Calculated properties

crystal & space group & case & method & remark & result & experiment \\
\hline
NaYTl$_2$Cl$_6$ & R$\bar{3}$ & (10$\bar{1}$0)-oriented surface, t$_{film}$ = 8.7 Å & HSE06 hybrid DFT & - & ionization energy 7.07 eV & - \\
Zn$_3$Se$_2$Te & P3m1 & - & PBEsol+D3(BJ) & - & computed widest gap near the Fermi level 0.623 eV; computed gap between filled and empty levels 0.623 eV & - \\
M-YTaO4 & C2/c & Pd substituting for Y, 1 in 4 & DD-r²SCANH & - & computed widest gap near the Fermi level 2.840 eV; computed gap between filled and empty levels 2.840 eV; net spin moment of the cell 1 μB; largest spin moment on one atom 0.694 μB & undoped YTaO4 (C2/c): optical gap 5.0 eV (single crystal, absorption edge from Tauc plots of polarized transmittance) \\
Cd5S4Te & I-4m2 & Br substituting for Te, 1 in 5 & HSE06 hybrid DFT & - & computed widest gap near the Fermi level 1.540 eV; computed gap between filled and empty levels 0.000 eV & CdS0.8Te0.2 (alloy, wurtzite, P63mc): optical gap 2.0 eV (film, direct allowed transition, optical transmission) \\
HfNb$_2$P & Cmcm & (010)-oriented surface, t$_{film}$ = 14.7 Å & HSE06 hybrid DFT & - & computed band gap 0.00 eV & - \\
Sr$_2$PdIn$_2$Sn$_4$ & I4/mmm & (101)-oriented surface, t$_{film}$ = 11.4 Å & vdW-DF-C09 & doubtful: it includes the strain energy of another functional's geometry & surface energy 0.75 J/m² & - \\
Sr$_2$CoO$_2$Cl$_2$ & I4/mmm & - & HSE12 & - & largest spin moment on one atom 2.669 μB & - \\
Heusler FeCo$_2$Ga & - & - & HSE06 hybrid DFT & - & density of states within about 0.4 eV of the Fermi level 0.582 states/eV per atom; spin polarisation near the Fermi level -56.89 %; largest spin moment on one atom 3.217 μB & - \\